Simulation summary

r²SCAN+U run on Mg3FeO4 (C2/m) finished: highest magnetic moment on any atom = 3.41 μ_B, saturation magnetic polarisation Js = 0.00 T, energy by which FM order is favored over the best competing order = -4 meV per magnetic atom
r²SCAN run on wadsleyite (Mg2SiO4) finished: volume per atom = 9.6 A^3/atom; vs experiment: volume 9.63 Å³/atom (diffraction)
r²SCAN, with independent particles run on Sc3Ti5N8 (R-3m) finished: extinction coefficient k of the film at 193 nm = 1.88, film RI at 193 nm = 2.37, thickness for OD 3 at 193 nm = 55 nm
r²SCAN run on scheelite-type AgTcO4, (123) slab finished: surface energy σ = 0.27 J m⁻²
r²SCAN run on Zr6CN5 (C2/m) finished: electrical resistivity due to phonon scattering at 300 K in the direction of highest conductivity, calculated with r²SCAN = 15.42 uOhm cm
r²SCAN, with independent particles run on LiTi4N5 (I4/m) finished: extinction coefficient k of the film at 365 nm = 1.16, film RI at 365 nm = 2.97
HSE run on K2HgO2 (I4/mmm) finished: theoretical band gap Eg = 3.50 eV
r²SCAN run on KAuSe2 (P4/mbm) finished: formation energy from the elements = -0.70 eV atom⁻¹
r²SCAN+D4 run on Si2Se (Cmcm) finished: calculated density = 3.26 g cm⁻³, ΔE vs. competing phases = 53 meV per atom
r²SCAN run on rock-salt LaSe (Fm-3m) finished: magnetic moment = 0.00 μB per atom
r²SCAN run on Ag2ZnSnTe4 (I-4) finished: formation energy from the elements = -0.28 eV atom⁻¹
r²SCAN run on Cu2SnTe3 (Imm2) finished: B0 = 51 GPa
phonons at Γ and the response to a field (r²SCAN) run on La3BiS6 (R-3) finished: total (electronic + ionic) dielectric constant passed to AMSET = 18.1, effective PO phonon energy ħω_PO = 34 meV
r²SCAN run on Ho2Tm2Co3 (R-3m) finished: G-modulus = 42 GPa, elastic modulus (E) = 104 GPa
r²SCAN+rVV10 run on Mg4HgS5 (R3m), (11-26) slab (remark: perhaps lowered by a distortion) finished: surface energy σ = 0.88 J m⁻²
r²SCAN run on spinel Ni2GeO4 finished: volume per atom = 9.9 A^3/atom